Simulation summary

Calculations on omeiite (OsAs2) (Pnnm) (+1.5% biaxial strain in the (010) plane) with HSE06@PBE yield a calculated band gap of 1.17 eV. Experimentally, unstrained OsAs2 (Pnnm) has an optical gap of 0.9 eV (300 K, direct).
With DFT (PBE), we obtain for Hf3ZrCN3 (Pmm2) (-3% biaxial strain in the (001) plane) a calculated band gap of 0.00 eV.
With HSE06@PBE, we obtain for cubic boron antimonide a calculated band gap of 1.24 eV.
Calculations on SnGeO4 (Cmmm) (+1.5% uniaxial strain along [100], other dimensions held) with DFT (PBE) yield a calculated band gap of 0.46 eV.
With DFT (PBEsol), we obtain for tetragonal W7Mo (P-4m2) (+3% uniaxial strain parallel to [110]) a calculated band gap of 0.00 eV.
With HSE06@PBE, we obtain for monoclinic Cd3Zn3STe5 (Cm) ((001)-plane biaxial strain: -1.5%, cell clamped out of plane) a calculated band gap of 1.49 eV.
With r2SCANh, we obtain for 2H-tungsten(IV) telluride a calculated band gap of 1.34 eV. Experiment gives WTe2 (1T' monolayer, Pmn21) a band gap of 0.06 eV (monolayer, film, ARPES).
Calculations on trigonal ScIn3N4 (P3m1) ((0001)-plane biaxial strain: +1.6%, cell clamped out of plane) with hybrid DFT (HSE06) yield a calculated band gap of 1.48 eV.